We ran LDA on Mo3ReS8 in Imm2 (remark: doubtful: it includes the strain energy of another functional's geometry) and found that its formation enthalpy is -0.94 eV per atom.
When HfSi4CGe4 in R3m is calculated with LDA, the formation enthalpy is 0.28 eV per atom.
When ordered AlSb0.75As0.25 in P-43m is calculated with SevenNet-0 (machine-learned potential), the formation enthalpy is -0.25 eV per atom.
We ran SevenNet-0 (machine-learned potential) on Al2CoRu in Fm-3m and found that its formation enthalpy is -0.66 eV per atom.
When Al6Te7 in P2_1/m is calculated with LDA (remark: doubtful: it includes the strain energy of another functional's geometry), the formation enthalpy is -0.29 eV per atom.
We ran PBEsol on TiFe in Pm-3m and found that its formation enthalpy is -0.48 eV per atom. Experimentally, TiFe (Pm-3m) has a formation enthalpy of -45 kJ/mol (at 298 K, by solution calorimetry).
We ran SCAN on HfMoO8Ti2 in Cmm2 (remark: doubtful: it includes the strain energy of another functional's geometry) and found that its formation enthalpy is -3.16 eV per atom.
When O6Pb2SnTi in I4mm is calculated with r2SCAN, the formation enthalpy is -2.08 eV per atom.
We ran PBEsol on Ge3N8Zr3 in R-3m (remark: doubtful: it includes the strain energy of another functional's geometry) and found that its formation enthalpy is -0.69 eV per atom.
We ran PBE on a nanosheet of IK (remark: doubtful: it includes the strain energy of another functional's geometry) and found that its formation enthalpy is -1.53 eV per atom.
When ordered Al0.125Sc0.75In0.125N in C2/m is calculated with SevenNet-0 (machine-learned potential), the formation enthalpy is -1.57 eV per atom.
When GeGa2Sb2S7 in P3m1 is calculated with r2SCAN+rVV10, the formation enthalpy is -0.45 eV per atom.
We ran r2SCAN+rVV10 on Ti4Co5Pt in P4/mmm (remark: doubtful: it includes the strain energy of another functional's geometry) and found that its formation enthalpy is -0.24 eV per atom.
We ran PBE on ordered Ga0.5Al0.5As0.5Sb0.5 in P3m1 and found that its formation enthalpy is -0.27 eV per atom.
When ordered Ge0.2Si0.8C in P3m1 is calculated with PET-OMAD-S (machine-learned potential), the formation enthalpy is -0.13 eV per atom.
When C2ScTa in P6_3/mmc is calculated with PBE, the formation enthalpy is -0.62 eV per atom.